orthorhombic Pt₄Au in Immm, #71 by r2SCAN -> average partial charge on platinum by Bader partitioning -0.01 e, average partial charge on gold by Bader partitioning 0.04 e
Mg2Ir3Sn2 in R-3m by r2SCAN -> density of electronic states at ε_F 0.49 per eV per atom
tetragonal Ca₂Ir₃PdAs₄ in P-4m2, #115 by r2SCAN -> iridium 5d occupation number per atom 8.0, Ir 5d-band center vs. E_F (occupied states) -3.17 eV, palladium 4d occupation number per atom 9.2, Pd 4d-band center vs. E_F (occupied states) -3.60 eV, arsenic 4s occupation number per atom 1.6, As 4s-band center vs. E_F (occupied states) -12.21 eV
RbCdBe2F8 in C2/m by r2SCAN -> ΔH_f -2.87 eV/atom
tetragonal Sc₂MgRh₅B₂ in P4/mbm, #127 by r2SCAN -> maximum ρλ over the transport axes 22.8 ×10⁻¹⁶ Ω m²
cubic Ca₂N in Fd-3m, #227 by r2SCAN -> interband imaginary permittivity ε″ at 0.5 eV 11, interband imaginary permittivity ε″ at 0.75 eV 18, interband imaginary permittivity ε″ at 1 eV 28, interband imaginary permittivity ε″ at 1.25 eV 4.7, interband imaginary permittivity ε″ at 1.5 eV 0.55, interband imaginary permittivity ε″ at 2 eV 0.93
monoclinic MnPd₄Bi in C2/m, #12 by r2SCAN -> magnitude of m_s(Mn) with SOC 4.27 μ_B
rhombohedral LiSrTlSn in R3m, #160 by HSE06 -> computed E_g^SOC 0.00 eV
Ca2CoScO6 in P21/c by r2SCAN+U -> average spin moment m_s per Co site including the moments it induces 2 μ_B
monoclinic Ca₂ScTaO₆ in P2₁/m, #11 by r2SCAN shifted to the HSE06 gap -> n (E ∥ b, λ = 589 nm) 2.03, n(589 nm) at 38° from c 2.06, refractive index n at 38° from [100] (λ = 589 nm) 2.06
monoclinic Ce₂PuN₂Se₂ in C2/m, #12 by r2SCAN -> ΔH_f -1.95 eV/atom
monoclinic Zr₂Ni₇ in C2/m, #12 by r2SCAN -> ΔH_f -0.40 eV/atom [lab value: formation enthalpy -366 kJ/mol (by direct synthesis calorimetry)]
Na2Sn3Cl8 in C2/m by r2SCAN+rVV10 -> electron density-of-states effective mass 0.77 m₀, effective DOS N_c (T = 300 K) 1.7e+19 cm^-3, spacing of the two lowest CBs 0.43 eV, effective mass (holes) 4.0 m₀, density-of-states mass m_d* for holes 6.7 m₀, effective density of states in the valence band at 300 K 4.3e+20 cm^-3
monoclinic LiVOF₄ in P2₁/c, #14 by HSE06 -> computed minimum vertical gap between the valence and conduction bands 5.33 eV, computed E_g^SOC 5.31 eV
RbK5Cl6 in C2/m by r2SCAN+rVV10 -> hole effective mass along the b axis 3.6 m₀, m_h* along [101] 3.7 m₀, m_h* along [10−1] 3.9 m₀
monoclinic ScWN₃ in P2₁/m, #11 by r2SCAN -> computed minimum vertical gap between the valence and conduction bands 1.47 eV, computed E_g^SOC 1.47 eV